First-principles data

| Formula | Symmetry | Case | Theory | Average volume per atom [Å³ per atom] | experiment |
|---|---|---|---|---|---|
| CdZnO2 | Cm | - | PBEsol | 13.9 | - |
| Ga2ScB3As6 | P3m1 | - | LDA | 16.2 | - |
| Pt4CuAl10 | I4/mmm | under uniaxial strain of +1.2% in the [110] direction | PBE | 17.3 | - |
| rock-salt SnTe | Fm-3m | at 6 GPa | PBEsol | 28.1 | SnTe (Fm-3m) at ambient pressure: volume = 31.55 Å³/atom (diffraction) |
| B2 LaZn | - | - | PW91 | 26.5 | volume = 26.37 Å³/atom (diffraction) |
| In2NSb | P3m1 | - | PBE | 24.4 | - |
| LiInO2 | I4_1/amd | under biaxial strain of +1.5% in the (001) plane | PBEsol+D3(BJ) | 10.8 | - |
| ScN | P63/mmc | - | PBE | 11.9 | ScN (Fm-3m): volume = 11.46 Å³/atom (diffraction) |
| Ga2NAs | P3m1 | under biaxial strain of +0.5% in the (10-10) plane | PBE+D3 | 17.2 | - |
| ordered Mg0.5Zn0.5Te0.25Se0.75 | Fmm2 | - | PBE | 26.8 | - |
| ordered WSe0.25Te1.75 | P3m1 | - | LDA | 23.8 | - |
| PdHfO3 | R-3 | under uniaxial strain of +1% in the [0001] direction | PBE | 12.9 | - |
| rhombohedral GeTe | - | - | PBEsol | 26.1 | GeTe (Fm-3m): volume = 27.27 Å³/atom (diffraction) |
| Ni2MnIn | P4_2/mmc | - | PBE | 14.1 | Ni2MnIn (Fm-3m): volume = 14.01 Å³/atom (diffraction) |
| AgInSSe | Cc | - | LDA | 25.1 | - |
| KLaZr2O6 | I-42m | +1.2% biaxial strain in the (001) plane | r2SCAN | 14.1 | - |